Computed values

Compound  Symmetry  Case  Theory  Remark  IP [eV]  observed
barium monotelluride  -  (110) thin film, t ≈ 10 Å, outermost Ba atoms replaced with Sr  revTPSS  -  4.35  -
CdHg2STe2  P3m1, #156  (11-20) slab, 4.5-Å-thick slab  PBE  -  5.35  -
α-SnSe  Pnma  sheet, 3 layers  r²SCAN  -  4.53  SnSe (orthorhombic (GeS-type, Pnma)): ionisation energy = 4.92 eV ((100) face, XPS secondary cut-off)
Li2MnO2F  Cc, #9  (0 1 0) slab, 13.1-Å-thick slab  PBEsol  -  4.03  -
YBi2SbS6  Cm, #8  freestanding sheet, layer count 2  vdW-DF-C09  doubtful  5.64  -
InGa3Se4  Cm  sheet, 2 layers  PBE+D3  doubtful  5.52  -
hexagonal Li3Sb  P63/mmc  (0001) surface, 16.7 Å film  r²SCAN  -  3.24  Li3Sb (α, Na3As type, P63/mmc): ionisation energy = 3.9 eV (photoemissive threshold)
delafossite copper indium oxide  -  (11-20) slab, 10.1-Å-thick slab  LDA  -  5.05  -
ordered Ge0.5Si0.5O2  Cc, #9  (0 1 0) slab, 8.9-Å-thick slab  HSE06@PBE  -  9.77  -
ordered CdS0.5Se0.5  P3m1, #156  (11-20) slab, 6.4-Å-thick slab  revPBE+D3(BJ)  -  5.85  -
2H-tin(IV) sulfide  P-3m1, #164  freestanding sheet, 1 monolayer  optB88-vdW  -  6.85  SnS2 (P-3m1): ionisation energy = 6.54 eV
BN  P-6m2  sheet, 1 layer  rVV10  -  5.85  -
ordered Ge0.5Sn0.5O2  Cmmm, #65  (0 1 0) slab, 10.0-Å-thick slab  LDA  -  7.51  -
YScInN3  P3m1, #156  (11-20) slab, 8.4-Å-thick slab  PBE  -  3.58  -
HfPtSe2Te2  -  freestanding sheet  HSEsol  doubtful: the cells may differ in a second way, such as a distortion that only some of them made, so their differences needn't come from the stated change  4.88  -
ordered ScSb3Se0.5S0.5Te5  -  freestanding sheet  PBE  doubtful  4.71  -